First-principles data

In experiments on TiC (Fm-3m) at ambient pressure, the resistivity is 52 μΩ cm. With r2SCAN, we obtain for rock-salt TiC (at 3 GPa) an electrical resistivity at 300 K of 11 μΩ·cm.
With HSE06, we obtain for tetragonal RbCaSb (P4/nmm) a computed band gap E$_{g}$ of 2.3 eV.
Experiment gives YVO4 (I41/amd) a C44 of 48.3 GPa. Experiment gives YVO4 (I41/amd) a Poisson's ratio of 0.33 (single crystal, Nd-doped). With PET-OMAD-S (machine-learned potential), we obtain for zircon-type YVO$_{4}$ an elastic tensor component C$_{44}$ of 43.22 GPa, a maximum zone-centre vibrational frequency of the computational cell of 888.7 1/cm, a ν (Hill average) of 0.335, a longitudinal wave velocity of the polycrystalline aggregate of 6.814 km s⁻¹, a transverse acoustic velocity v$_{T}$ in polycrystalline form of 3.397 km s⁻¹ and a θ$_{D}$ from elastic constants of 480.9 K.
When CaSe (Fm-3m) is measured, the smallest direct gap is 4.9 eV. Calculations on rock-salt CaSe (Fm-3m) with B3PW91 yield a computed minimum direct band gap of 4.707 eV.
Measurements on AlSb (F-43m) at ambient pressure find a volume of 28.86 Å³/atom (diffraction). Calculations on cubic AlSb (F-43m) (at 1 GPa) with rSCAN yield a volume of 29 Å^3/atom.
With RPBE, we obtain for TiMoN2 (P63/mmc) a volume of 10 Å^3/atom.
Calculations on tetragonal Cs$_{2}$SnBr$_{2}$Cl$_{4}$ (I4/mmm) with optB88-vdW yield a formation energy per atom of -1.7 eV atom⁻¹.
Calculations on ZrSiC2 (R3m) with PBE0 yield a computed minimum direct band gap of 2.431 eV.
With PBEsol, we obtain for cubic ordered Rb$_{0.75}$Li$_{0.25}$I (Pm-3m) an orientationally averaged effective hole mass (harmonic average) of 0.950 m_e, a VRH shear modulus G of 5.81 GPa, a Young's modulus E in the Hill approximation of 15.07 GPa, a maximum zone-centre vibrational frequency of the computational cell of 96.65 1/cm, a ν (Hill average) of 0.296 and a longitudinal wave velocity of the polycrystalline aggregate of 2.364 km s⁻¹.
Calculations on Heusler ScPd$_{2}$In (Fm-3m) with PBEsol (remark: without LO-TO splitting) yield a highest optical phonon frequency at Γ of 214 1/cm.
Calculations on Sc3AlN4 (P3m1) (on the lattice of Ga3AlN4) with r2SCANh yield a computed band gap E$_{g}$ of 4.0 eV.
Experiment gives Pd (Fm-3m) at ambient pressure a shear modulus of 48.1 GPa (293 K), a Young's modulus of 121 GPa (isotropic mean value), a C11 of 234 GPa and a C44 of 71.2 GPa (single crystal). Experiment gives Pd (fcc, Fm-3m) at ambient pressure a C12 of 176 GPa (298 K) and a Poisson's ratio of 0.394 (298 K, annealed). Calculations on cubic Pd (Fm-3m) (at 8 GPa) with PET-OMAD-S (machine-learned potential) yield a VRH shear modulus G of 42.95 GPa, a Young's modulus E in the Hill approximation of 121.3 GPa, an elastic tensor component C$_{11}$ of 252.9 GPa, an elastic tensor component C$_{12}$ of 218.6 GPa, an elastic tensor component C$_{44}$ of 77.94 GPa and a ν (Hill average) of 0.412.
Calculations on trigonal GaCu (P3m1) with r2SCAN yield a basal-plane resistivity scaling figure of merit (ρ$_{0λ}$) of 7.297 10⁻¹⁶ Ω m² and a ρ$_{0}$ × λ (∥ c) of 8.995 10⁻¹⁶ Ω m².
With r2SCAN, we obtain for trigonal TaHfC$_{2}$ (P-3m1) a min. optical phonon freq. at Γ (imag. as negative) of 49.08 1/cm, a 300 K lattice-scattering resistivity in the basal plane of 39.87 μΩ·cm, a phonon contribution to the c-axis resistivity at 300 K of 27.95 μΩ·cm, an electron-phonon mass enhancement parameter λ of 0.792 and an electron mean free path at 300 K of 4.024 nm.
Measurements on AuIn2 (Fm-3m) find a volume of 22.91 Å³/atom (diffraction). Calculations on fluorite-type AuIn$_{2}$ with PBEsol yield a volume of 23 Å^3/atom.
Calculations on B2 IrAl (Pm-3m) ((001) in-plane biaxial strain of -1%) with r2SCAN yield a ρ$_{0}$ × λ (∥ c) of 16.91 10⁻¹⁶ Ω m², a strain-induced change in total energy of 3.559 meV atom⁻¹ and an average in-plane stress (tensile positive) of -3.201 GPa.